{"formula": "B11 TiCu (001)", "case": "film thickness 11.8 Å", "xc": "BLYP", "density of states N(E) averaged over approximately E_F ± 0.2 eV [states/eV per atom]": 1.173}
{"formula": "chalcopyrite copper gallium diselenide (110)", "case": "film thickness 5.9 Å", "xc": "GGA-PBE", "computed energy gap [eV]": 0.57, "measured": "bulk CuGaSe2 (chalcopyrite, I-42d): band gap = 1.68 eV (300 K)"}
{"formula": "monoclinic Sr3Si2Sb4", "sg": "C2/c, No. 15", "case": "Se dopant on a Sb site (Se_Sb) (next to 1 Si), 1 in every 16 substituted", "xc": "r²SCAN", "lattice constant a [angstrom]": 9.707, "lattice constant b [angstrom]": 18.12, "lattice parameter c [angstrom]": 7.919, "average distance from the dopant site to its nearest neighbor [angstrom]": 2.409, "atomic volume change ΔΩ/Ω_0 [%]": -1.372}
{"formula": "CsKMg2F6", "sg": "Fm-3m", "xc": "GGA-PBEsol", "longitudinal wave velocity of the polycrystalline aggregate [km/s]": 5.693, "v_t (polycrystal) [km/s]": 3.300, "Debye temperature Θ_D from the average sound velocity [K]": 455.9}
{"formula": "hexagonal Co5Cu", "sg": "P-62m, No. 189", "case": "Ni dopant on a Cu site (Ni_Cu), 25% Ni doping", "xc": "GGA-PBEsol", "density of states N(E) averaged over approximately E_F ± 0.4 eV [states/eV per atom]": 0.903, "electron spin polarization in an energy window around E_F [%]": -55.65, "net μ_spin per cell [μ_B]": 32.1, "largest atomic spin magnetic moment [μ_B]": 1.587}
{"formula": "monoclinic GeSi2N4", "sg": "P2_1/m, No. 11", "case": "neutral N self-interstitial (N_i), periodic cell with 28 atoms", "xc": "HSE", "computed HOMO-LUMO gap [eV]": 2.876, "net μ_spin per cell [μ_B]": 1, "largest atomic spin magnetic moment [μ_B]": 0.589}
{"formula": "AgO", "sg": "P42/mmc", "case": "(101) surface, 11.1 Å film", "xc": "GGA-PBE", "E_vac − E_F [eV]": 5.38}
{"formula": "rhombohedral Ni2H (11-20)", "sg": "R-3m, No. 166", "case": "film thickness 6.4 Å", "xc": "LDA", "density of states N(E) averaged over approximately E_F ± 0.2 eV [states/eV per atom]": 1.268, "electron spin polarization in an energy window around E_F [%]": -61.58, "largest atomic spin magnetic moment [μ_B]": 0.439}
{"formula": "rhombohedral MgSnAs2 (11-20)", "sg": "R3m, No. 160", "case": "film thickness 8.7 Å", "xc": "GGA-PBE", "EA [eV]": 4.52}
{"formula": "monoclinic La3Sn4", "sg": "P2_1/m, No. 11", "case": "Ge dopant on a Sn site (Ge_Sn) (next to 7 La and 2 Sn), 1 in every 16 substituted", "xc": "LDA", "density of states N(E) averaged over approximately E_F ± 0.4 eV [states/eV per atom]": 0.530}
{"formula": "L12 FeNi3 (111)", "case": "film thickness 8.1 Å", "xc": "r²SCAN", "remark": "doubtful: it includes the strain energy of another functional's geometry", "specific surface energy [J/m^2]": 2.26}
{"formula": "WMoSe3S", "sg": "P3m1", "case": "Bi substituting for S, 25% Bi", "xc": "rev-vdW-DF2", "computed largest E_g near the Fermi energy [eV]": 0.908, "computed HOMO-LUMO gap [eV]": 0.000}
{"formula": "rhombohedral ordered In0.5Al0.5P", "sg": "R3m, No. 160", "case": "neutral Al vacancy (V_Al) (site 3 of 4), periodic cell with 48 atoms", "xc": "HSEsol", "remark": "doubtful: the moment doesn't fit the electron count, so bands are partly filled on this k-mesh", "computed largest E_g near the Fermi energy [eV]": 1.069, "computed HOMO-LUMO gap [eV]": 0.000, "net μ_spin per cell [μ_B]": 1.95, "largest atomic spin magnetic moment [μ_B]": 0.327, "measured": "In0.5Al0.5P (alloy, F-43m): smallest direct gap = 2.61 eV (film, 6e+17 carriers per cm³, p-type cladding layer in laser structure, photoreflectance)"}
{"formula": "orthorhombic Ta3WMo2 (010)", "sg": "Amm2, No. 38", "case": "film thickness 9.6 Å", "xc": "GGA-PBEsol", "density of states N(E) averaged over approximately E_F ± 0.2 eV [states/eV per atom]": 1.059}
{"formula": "CoTe2", "sg": "Pnnm", "case": "Cd substituting for Co, 1 in 8", "xc": "GGA-PBEsol", "density of states N(E) averaged over approximately E_F ± 0.4 eV [states/eV per atom]": 0.680}
{"formula": "monoclinic zirconium tetrachloride", "sg": "P2/c, No. 13", "xc": "PBE+D3(BJ)", "V/N [A^3/atom]": 27.6, "measured": "volume = 27.82 Å³/atom (diffraction)"}
{"formula": "alpha-quartz silica (0001)", "case": "film thickness 5.5 Å", "xc": "HSE06@PBE", "computed direct gap E_g,dir [eV]": 5.545, "measured": "bulk SiO2 (P42/mnm): optical gap = 8.75 eV (single crystal, 290 K, optical absorption threshold)"}
{"formula": "hexagonal NaSnP", "sg": "P6_3mc, No. 186", "case": "Al dopant on a Sn site (Al_Sn), 1 in every 8 substituted", "xc": "r²SCAN", "lattice constant a [angstrom]": 3.909, "lattice parameter c [angstrom]": 11.40, "mean dopant–neighbour distance over the 3 closest atoms [angstrom]": 2.394, "atomic volume change ΔΩ/Ω_0 [%]": -1.665}
{"formula": "2H-tin disulfide", "case": "two-dimensional (2D) nanosheet, number of layers: 3", "xc": "PBE+D3(BJ)", "computed direct gap E_g,dir [eV]": 1.719, "measured": "bulk SnS2 (CdI2 type (C6), P-3m1): smallest direct gap = 2.88 eV (direct transition, optical absorption)"}
{"formula": "rhombohedral InGaS3", "sg": "R3c, No. 161", "xc": "GGA-PBEsol", "harmonic average of the effective mass of holes over crystal directions [m_0]": 0.609, "arithmetic mean of the Voigt and Reuss shear moduli [GPa]": 25.96, "aggregate Young's modulus Y (VRH) [GPa]": 70.86, "elastic modulus C11 [GPa]": 142.1, "elastic modulus C12 [GPa]": 82.69}
{"formula": "tetragonal ordered InP0.2As0.8 (100)", "sg": "I-4, No. 82", "case": "film thickness 4.8 Å", "xc": "GGA-PBEsol", "specific surface energy [J/m^2]": 0.87}
{"formula": "pyrite-type zinc disulfide", "xc": "GGA-PBE", "V/N [A^3/atom]": 18.0}
{"formula": "r-BN", "sg": "R3m", "case": "sheet, 2 layers", "xc": "LDA", "remark": "doubtful", "VBM depth below vacuum [eV]": 6.11}
{"formula": "romarchite (tin monoxide)", "case": "Sb dopant on a Sn site (Sb_Sn), 25% Sb doping", "xc": "r2SCAN+D3(BJ)", "lattice constant a [angstrom]": 3.758, "lattice parameter c [angstrom]": 4.585, "mean dopant–neighbour distance over the 4 closest atoms [angstrom]": 2.167, "atomic volume change ΔΩ/Ω_0 [%]": -5.996}
{"formula": "trigonal ordered AlTe0.25Se0.5S0.25", "sg": "P3m1, No. 156", "case": "As dopant on a Se site (As_Se) (site 2 of 2), 1 in every 8 substituted", "xc": "PBEsol0", "remark": "doubtful", "computed largest E_g near the Fermi energy [eV]": 1.073, "net μ_spin per cell [μ_B]": 0.500, "largest atomic spin magnetic moment [μ_B]": 0.131}
{"formula": "Ni2Cu3", "sg": "C2/m", "case": "(001) surface, 11.8 Å film", "xc": "LDA", "density of states N(E) averaged over approximately E_F ± 0.2 eV [states/eV per atom]": 1.050}
{"formula": "Al4AsP3O16", "sg": "I-4", "xc": "GGA-PBEsol", "remark": "doubtful", "harmonic average of the effective mass of holes over crystal directions [m_0]": 5.601}
{"formula": "hexagonal AgRu (11-20)", "sg": "P-6m2, No. 187", "case": "film thickness 6.7 Å", "xc": "GGA-PBE", "E_vac − E_F [eV]": 4.31}
{"formula": "rhombohedral ordered In0.2Ga0.8Sb (11-20)", "sg": "R3m, No. 160", "case": "film thickness 8.9 Å", "xc": "SevenNet-l3i5 (machine-learned potential)", "specific surface energy [J/m^2]": 0.33}
{"formula": "K2AgBi", "sg": "Cmcm", "case": "neutral Ag-on-Bi antisite, 32-atom cell", "xc": "GGA-PBE", "average outward relaxation of the first-neighbor shell around the defect [angstrom]": -0.085, "greatest distance moved by any host atom [angstrom]": 0.175}
{"formula": "tetragonal γ-lithium aluminate", "case": "neutral Al vacancy (V_Al), periodic cell with 32 atoms", "xc": "GGA-PBEsol", "net μ_spin per cell [μ_B]": 3, "largest atomic spin magnetic moment [μ_B]": 0.516}
{"formula": "trigonal iron thiogallate", "case": "two-dimensional (2D) nanosheet, number of layers: 2", "xc": "r²SCAN", "EA [eV]": 3.92}